MS2 run on Ni2GeSi (P2_1/m, No. 11), at 7.5 GPa finished: density of states within about 0.2 eV of the Fermi level = 0.260 states/eV per atom
SevenNet-l3i5+D3(BJ) (machine-learned potential) run on carbon (Ia-3, No. 206), +2.4% biaxial strain in the (110) plane finished: energy relative to the unstrained cell = 16.89 meV/atom, mean in-plane stress, positive in tension = 20.54 GPa
GGA-PBE run on OsTaLi2O6 (R3, No. 146), +1.2% biaxial strain in the (0001) plane finished: density of states within about 0.2 eV of the Fermi level = 0.281 states/eV per atom, spin polarisation near the Fermi level = 34.64 %, largest spin moment on one atom = 1.779 μB, energy relative to the unstrained cell = 1.863 meV/atom, mean in-plane stress, positive in tension = 2.583 GPa
PET-OMAD-S (machine-learned potential) run on InCu2ScO4 (C2/m, No. 12) finished: volume = 13.1 Å³ per atom
GGA-PBEsol run on NiFe3Na3O8 (R-3m, No. 166) (remark: doubtful) finished: lattice constant a = 5.694 Å, lattice constant c = 15.91 Å, density = 4.719 g/cm³, mean distance to the nearest neighbour = 1.993 Å, shortest distance from Fe to its first shell of neighbours = 1.906 Å, longest distance from Fe to its first shell of neighbours = 1.936 Å
MACE-MPA-0 (machine-learned potential) run on In2GaAlO6 (R3) finished: bulk modulus = 180 GPa
GGA-PBEsol run on HfSn3O8 (Pmmm) finished: hole mass (harmonic mean over directions) = 0.973 m_e
r²SCAN run on V3ZnO6 (Cmmm) finished: largest spin moment on one atom = 1.510 μB
r²SCAN run on full-Heusler AlFe2Nb finished: volume = 12.8 Å³ per atom
PBE+U run on Mn3Cr4NaO12 (Im-3, No. 204) finished: magnetic moment = 1.10 μB per atom
SevenNet-0 (machine-learned potential) run on TiHfSO (P3m1, No. 156) finished: shear modulus (Hill average) = 47.02 GPa, Young's modulus (Hill average) = 121.9 GPa, elastic constant C11 = 157.7 GPa, elastic constant C12 = 37.46 GPa, elastic constant C13 = 70.01 GPa, elastic constant C33 = 276.8 GPa
PET-OMAD-S (machine-learned potential) run on SrCu2TiSe4 (Ama2) finished: formation energy = -0.92 eV per atom
revPBE+D3(BJ) run on Ga4NP3 (P-4m2), +4.5% shear strain between [100] and [001] finished: hole mass (harmonic mean over directions) = 0.200 m_e, energy relative to the unstrained cell = 7.791 meV/atom, shear stress = 3.093 GPa
HSE06@PBE run on NbNa3O8 (I-42m, No. 121) finished: calculated band gap = 5.12 eV
HSE run on bismuth bromide, isolated sheet finished: electron affinity = 4.14 eV
GGA-PBEsol run on MgBe3O4 (Pm, No. 6) finished: calculated band gap = 5.44 eV
GGA-PBEsol run on Cd4SiS6 (Cc, No. 9) finished: volume = 22.6 Å³ per atom; vs experiment: volume 22.78 Å³/atom (diffraction)
PET-OMat-S (machine-learned potential) run on Zr3Au (Pm-3n), on the lattice of Ta3Au finished: lowest optical phonon at the zone centre (negative if imaginary) = 102.5 cm⁻¹
GGA-PBEsol run on Sr2HgCrS4 (P4/mmm), +3% shear strain between [001] and [100] finished: hole mass (harmonic mean over directions) = 0.152 m_e, largest spin moment on one atom = 2.800 μB, energy relative to the unstrained cell = 0.091 meV/atom, shear stress = 0.042 GPa
LDA run on InGaBN3 (Amm2, No. 38) (remark: doubtful: it includes the strain energy of another functional's geometry) finished: formation energy = -0.23 eV per atom
MACE-MPA-0 (machine-learned potential) run on Y2TeO6 (R-3) finished: volume = 17.7 Å³ per atom; vs experiment: Y2TeO6 (P212121): volume 13.08 Å³/atom (293 K, diffraction)
r2SCAN+rVV10 run on moncheite (platinum ditelluride), +3% uniaxial strain along [0001] finished: volume = 25.6 Å³ per atom; vs experiment: unstrained PtTe2 (P-3m1): volume 24.43 Å³/atom (diffraction)
PET-OMat-S+D3(BJ) (machine-learned potential) run on tungsten disulfide (P6_3/mmc, No. 194) (remark: without LO-TO splitting) finished: highest zone-center phonon = 436 cm⁻¹; vs experiment: highest zone-centre phonon 438.3 cm⁻¹ (powder, 300 K, infrared reflectance)
PET-OMat-S (machine-learned potential) run on Bi2MnSr (P4/nmm, No. 129) finished: formation energy = -0.26 eV per atom
mBJ run on TiGeN2O (Cm, No. 8), +3% shear strain between [001] and [010] finished: calculated band gap = 3.05 eV
GGA-PBE run on Nb6AsP5 (Cm, No. 8), +2% uniaxial strain along [001] finished: energy relative to the unstrained cell = 4.374 meV/atom, uniaxial stress, positive in tension = 4.383 GPa
vdW-DF-cx run on In3GaN4 (P3m1), +2.4% biaxial strain in the (10-10) plane finished: volume = 15.3 Å³ per atom
GGA-PBE run on Bi2Ni6Sc3Sb3 (Pmmn, No. 59) finished: largest spin moment on one atom = 0.000 μB
r2SCAN+rVV10 run on Fe2Si3 (P-4c2, No. 116) finished: electron effective mass = 2.01 electron masses
r²SCAN run on CdZnTe2 (P-4m2, No. 115), +3.6% biaxial strain in the (001) plane finished: lowest optical phonon at the zone centre (negative if imaginary) = 47.31 cm⁻¹
LDA run on In2NSb (P-4m2, No. 115) finished: mean Fermi velocity = 5.258 10⁵ m/s
SevenNet-0 (machine-learned potential) run on WAs (I4_1md, No. 109) finished: volume = 16.6 Å³ per atom